Calculated properties

## MnCo3Ge2 (P-3m1, trigonal)
DFT (r2SCAN) results
density: 8.91 g/cm³
energy above competing phases: 30 meV/atom
cohesive energy: 4.38 eV/atom
states at Fermi level: 0.28 per eV per atom

## Li3ScCl6 (C2, monoclinic)
DFT (r2SCAN) results
magnetic moment: 0.0 μB/atom

## ZrV2O6 (Cm, monoclinic)
r2SCAN+U results
largest atomic moment: 0.76 μB
magnetisation: 0.00 T
lead of parallel spins over the best other order: -5 meV per magnetic atom

## kagome Fe3Sn2
r2SCAN+DMFT at 600 K with a fixed double counting results
magnetic ions' share of the states at the poorer edge of the gap by DMFT, taken as 0 if there is no gap or a wide band sets it: 0.00 %

## LiSi3P3 (Pbam), light: 520, lifetime: 1, gap: HSE06, bands: semilocal
AMSET (on r2SCAN's bands) results
mobility of electrons in the cell: 73.3 cm²/(V s)
mobility of holes in the cell: 23.5 cm²/(V s)

## cubic Laves phase NaPt2, (111) face
DFT (r2SCAN) results
work function: 3.4 eV

## ReNi (P4/mmm), (201) surface, no spin
DFT (r2SCAN) results
work function: 5.0 eV

## V5Ge4 (Pnma, orthorhombic)
DFT (r2SCAN) results
volume: 15 Å³/atom

## xanthiosite (Ni3(AsO4)2) (P21/c)
r2SCAN+U results
density: 5.35 g/cm³
energy above competing phases: -23 meV/atom
lab value: density 5.388 g/cm³ (xanthiosite, calculated from X-ray cell)

## V5Si3N (P6_3/mcm, hexagonal), (10-12) face
DFT (r2SCAN) results
surface energy: 2.4 J/m2

## AlVO3 (R3c, rhombohedral), start: HSE06
DFT (HSE06) results
band gap of the HSE06 run from which G0W0 starts: 3.00 eV

## Tl2LaBr5 (Pnma, orthorhombic), (101) face
DFT (r2SCAN) results
ionization potential: 6.5 eV

## perovskite CaMoO3
r2SCAN+U+rVV10 results
density: 5.14 g/cm³
energy above competing phases: 6 meV/atom
lab value: density 5.171 g/cm³ (perovskite type, X-ray cell volume)

## Cs2Na2B10O17 (C2/c)
r2SCAN+rVV10 results
volume: 12 Å³/atom
lab value: volume 12.22 Å³/atom (diffraction)

## CaH4As2O8 (P-1, triclinic)
DFT (r2SCAN) results
volume: 11 Å³/atom
lab value: volume 10.99 Å³/atom (diffraction)

## CuFeO3 (P2_12_12_1, orthorhombic)
r2SCAN+U+rVV10 results
magnetic moment: 0.0 μB/atom

## K3TeCl (Pnma, orthorhombic)
r2SCAN+rVV10 results
bulk modulus: 15 GPa

## CsSc2Cl7 (P2_1/m, monoclinic)
r2SCAN+rVV10 results
volume: 28 Å³/atom

## Cs2K5O2Br3 (I4/mmm, tetragonal)
diffusion Monte Carlo on cohesion (with LDA's fixed nodes) results
cohesive energy by diffusion Monte Carlo: 2.95 eV per atom

## VO (Pmmn, orthorhombic)
the RPA on the spins' coupling (on r2SCAN+U's orbitals) results
lead of parallel spins by the RPA: -376 meV per magnetic atom

## pyrite-type ZnSe2 (Pa-3, cubic)
DFT (r2SCAN) results
volume: 21 Å³/atom

## GaSbTe (Pnma, orthorhombic)
hybrid DFT (HSE06) results
calculated least direct gap: 1.09 eV

## Hf6Zn7 (R-3m)
DFT (r2SCAN) results
largest atomic moment: 0.63 μB
magnetisation: 0.00 T
size of the spin polarisation at Fermi level: 0.00 %
lead of parallel spins over the best other order: -17 meV per magnetic atom

## MgNb4O10 (P1, triclinic)
hybrid DFT (HSE06) results
calculated least direct gap: 1.32 eV

## La4BiTe3 (I4/mmm), (100) surface
DFT (r2SCAN) results
work function: 2.9 eV

## TiV2O6 (P42/mnm)
hybrid DFT (HSE06) results
calculated least direct gap: 2.14 eV
density: 4.59 g/cm³

## Hg2SnSiAs4 (I-4)
r2SCAN+rVV10 results
formation energy: 0.0 eV/atom

## Zn3BeS4 (R3m, rhombohedral)
hybrid DFT (HSE06) results
formation energy: -1.0 eV/atom

## Mn3Al2Ge3O12 garnet
r2SCAN+U results
formation energy: -2.4 eV/atom

## half-Heusler YPtSb, (100) face
DFT (r2SCAN) results
remark: may be polar
surface energy: 1.3 J/m2

## K2NaAlAs2 (Ibam, orthorhombic)
r2SCAN+rVV10 results
density: 2.89 g/cm³
energy above competing phases: -64 meV/atom
cohesive energy: 2.87 eV/atom
lab value: density 2.85 g/cm³ (orthorhombic, X-ray density)

## double perovskite Ba2InSbO6
DFT (r2SCAN) results
shear modulus: 90 GPa
Young's modulus: 225 GPa